First-principles data

| compound | space group | case | method | result | lab value |
|---|---|---|---|---|---|
| MgAg2TeSe4 | Imma | (110) surface, 13.9 Å film | v2-sregTM | density of states within about 0.2 eV of the Fermi level 0.378 states/eV per atom | - |
| V3W2Mo3 | Immm | (100) surface, 7.7 Å film | DFT-HSE06 | density of states within about 0.2 eV of the Fermi level 0.671 states/eV per atom | - |
| As$_2$Mg$_2$Y | #164 | - | DFT-PBEsol | bulk modulus 69 GPa | - |
| (001)-oriented CoGe$_4$Ir$_2$ surface | #12 | slab thickness = 11.1 Å | r²SCAN+rVV10 | work function 4.79 eV | - |
| Mo$_{3}$Re$_{2}$S$_{7}$Te$_{3}$ | #8 | neutral S antisite on the Re site (site 1 of 2), simulation box of 30 atoms | rVV10 | density of states within about 0.4 eV of the Fermi level 0.232 states/eV per atom | - |
| (010)-oriented Ag$_2$InSSe$_2$ surface | #9 | slab thickness = 18.7 Å | DFT-PBEsol | work function 5.70 eV | - |
| (11$\bar{2}$0)-oriented NdRbS$_2$ surface | #166 | slab thickness = 4.1 Å | DFT-PBEsol | surface energy 0.51 J/m² | - |
| (110)-oriented NiRuY$_2$ surface | #123 | slab thickness = 9.5 Å | DFT-HSE06 | work function 3.34 eV | - |
| MnCN$_2$ (manganese carbodiimide) | #166 | - | DFT-HSE06 | calculated widest gap near the Fermi level 3.327 eV; calculated gap between filled and empty levels 3.327 eV; largest spin moment on one atom 4.422 μB | band gap 3.4 eV (powder, 295 K, N K-edge X-ray emission and absorption) |
| Ca2Pd6As3 | P31m | neutral As-on-Pd antisite (10-fold site), 33-atom cell | r²SCAN+SOC | density of states within about 0.4 eV of the Fermi level 0.343 states/eV per atom | - |
| (10$\bar{1}$0)-oriented NaPRb$_2$ surface | #194 | slab thickness = 13.7 Å | DFT-r2SCAN | ionization potential 2.23 eV | - |
| ordered Cd$_{0.25}$Hg$_{0.75}$Te | #160 | - | Stillinger-Weber (force field) | volume 33.8 Å³ per atom | - |